[rSCAN] SrMgTi2N4 [P4mm]: calculated smallest direct gap = 1.202 eV
[LDA] NaCuS [#187]: lowest optical phonon at the zone centre (negative if imaginary) = 139.7 cm⁻¹
[PBEsol] Ni2AuSi [#123]: density of states within about 0.2 eV of the Fermi level = 0.746 states/eV per atom, mean Fermi velocity = 3.175 10⁵ m/s, shear modulus (Hill average) = 62.89 GPa, Young's modulus (Hill average) = 171.4 GPa, elastic constant C11 = 290.3 GPa, elastic constant C12 = 144.1 GPa
[PET-MAD-S 1.6+D3(BJ) (machine-learned potential)] LiHfIrSn [F-43m]: formation energy = -0.72 eV/atom
[r2SCAN] Ag2B2TeS2Se [C2], +3.6% biaxial strain in the (001) plane: lowest optical phonon at the zone centre (negative if imaginary) = 26.87 cm⁻¹, mean electronic relative permittivity = 8.198, long-wavelength refractive index (mean over directions) = 2.863
[PBEsol] CdCoNiPb [F-43m], on the lattice of CdRhNiPb: calculated band gap = 0.00 eV
[AM05] GaAlP2 [#115]: volume = 20.3 Å³/atom
[PET-MAD-S 1.6 (machine-learned potential)] CdTl2Cl2 [#139]: formation energy = -0.74 eV/atom
[BLYP] LaSb2B2N [I4/mmm]: calculated band gap = 0.00 eV
[r2SCAN] SrRu2S4O2 [#5]: density of states within about 0.2 eV of the Fermi level = 0.483 states/eV per atom
[PBEsol] Cu4Zr2Se3S3 [#8], -3% (001) biaxial strain: lowest optical phonon at the zone centre (negative if imaginary) = 48.34 cm⁻¹
[PBEsol] Fe6ZnSi [#123] (remark: without LO-TO splitting): highest zone-center phonon = 362 cm-1
[HSE06] TiCoGe [#194], in the unit cell of MnCoGe (remark: doubtful; without LO-TO splitting): highest zone-center phonon = 331 cm-1
[PBEsol0] Sc2AlN3 [Immm], at 10 GPa: volume = 9.8 Å³/atom
[PBEsol] SnCdS2 [#166] (remark: without LO-TO splitting): highest zone-center phonon = 239 cm-1
[TM] SrLaPd4As4 [#65] (remark: doubtful: it includes the strain energy of another functional's geometry): energy of mixing from SrPd2As2 and LaPd2As2 in the I4/mmm structure = 2.362 meV/atom
[PET-OMat-S (machine-learned potential)] V2Se5 [#15]: formation energy = -0.45 eV/atom
[PBEsol] TaCoIr2 [#119]: density of states within about 0.2 eV of the Fermi level = 0.905 states/eV per atom, mean Fermi velocity = 2.709 10⁵ m/s, shear modulus (Hill average) = 162.4 GPa, Young's modulus (Hill average) = 416.5 GPa, elastic constant C11 = 473.1 GPa, elastic constant C12 = 261.7 GPa
[PBEsol] Pb3S2Se [#164]: elastic constant C33 = 83.19 GPa, elastic constant C44 = 50.07 GPa, Poisson's ratio (Hill average) = 0.267, longitudinal speed of sound in a polycrystal = 3.559 km/s, transverse speed of sound in a polycrystal = 2.008 km/s, elastic Debye temperature = 222.9 K
[HSE06] K2MoOF5 [#107]: density = 2.970 g/cm³, mean distance to the nearest neighbour = 2.099 Å
[r2SCAN] BeMn3Te4 [#156] (remark: not the ground state; without LO-TO splitting): highest zone-center phonon = 446 cm-1
[PBEsol] YAu5 [P4/mmm]: elastic constant C33 = 190.3 GPa, elastic constant C44 = 32.44 GPa, Drude plasma energy (mean over directions) = 5.616 eV, Drude plasma energy (in the basal plane) = 5.730 eV, Drude plasma energy (along c) = 5.382 eV, resistivity times mean free path, ρλ (mean over directions) = 13.29 10⁻¹⁶ Ω m²
[r2SCAN] Pb2HfZrO6 [R3]: lowest optical phonon at the zone centre (negative if imaginary) = 86.50 cm⁻¹, mean electronic relative permittivity = 4.432, long-wavelength refractive index (mean over directions) = 2.105
[r2SCAN+D3(BJ)] HgI (mercurous iodide) [#67] (remark: doubtful: it relaxed to a cell whose proportions differ from the given one's by over 8%; without LO-TO splitting): highest zone-center phonon = 138 cm-1 [observed: HgI (I4/mmm): highest zone-centre phonon = 194 cm⁻¹ (Raman and infrared spectroscopy)]
[HSE06] Cd4Zn3S6Se [R3m], +1% biaxial strain in the (0001) plane, other dimensions held: calculated smallest direct gap = 1.699 eV, energy relative to the unstrained cell = 2.008 meV/atom, mean in-plane stress, positive in tension = 1.339 GPa
[r2SCAN+rVV10] HgZn3Se3Te [Pmm2] (remark: doubtful: it includes the strain energy of another functional's geometry): formation energy = -0.58 eV/atom
[r2SCAN] Sr5CaSn2O2 [#139]: highest zone-centre vibration of the computed cell = 338.8 cm⁻¹, energy of mixing from Ca3SnO and Sr3SnO in the Pm-3m structure = 12.02 meV/atom
[PBEsol] Mo4SnPb3O16 [#146]: bulk modulus = 24 GPa
[PET-OMat-S (machine-learned potential)] Sc4RuCo [#97]: volume = 19.4 Å³/atom
[vdW-DF-cx] TiFeCoSi [#216]: volume = 11.4 Å³/atom
[PBEsol] TiNi2 [Fd-3m]: formation energy = -0.39 eV/atom
[HSE06] MgZrTeO6 [#149], +3% (11-20) biaxial strain: strain normal to the (11-20) plane = -2.202 %